According to B3LYP, Pb2V3O18Se5 [#62] has a lattice parameter along the a axis of 17.775 Å, a b of 10.907 Å and a length of lattice vector c of 9.190 Å. Experiment gives it a = 17.013, b = 10.71, c = 9.059 Å (293 K, diffraction, on the paper's own axes).

According to PBE+D3, olivine lithium magnesium phosphate has a static εr of 7.4. In experiments on it, the static permittivity is 6.4 (ceramic, sintered at 950 C for 2 h).

At the revPBE+D3 level, chalcopyrite cadmium germanium arsenide shows a compression modulus of 61 GPa. In experiments on it, the bulk modulus is 69.9 GPa (from the measured elastic constants of Hailing et al. 1982).

At the DFT (r2SCAN) level, CaCl2-type calcium bromide shows a formation energy of -2.31 eV per atom. In the lab, it shows a formation enthalpy of -682.8 kJ/mol.

According to PBE0, K2Ca(CO3)2 [R-3m] has a volume per atom of 14.0 Å³ per atom. Measurements on it find a volume of 13.83 Å³/atom (diffraction).

At the vdW-DF3-opt2 level, O3-VLiO2 shows a V spin magnetic moment ms of 1.12 μB.

At the PBE0 level, ScSI [Pmmn] shows a formation energy of -1.87 eV per atom.

At the r²SCAN+D4 level, magnesium tantalate [#136] shows a formation energy of -3.18 eV per atom.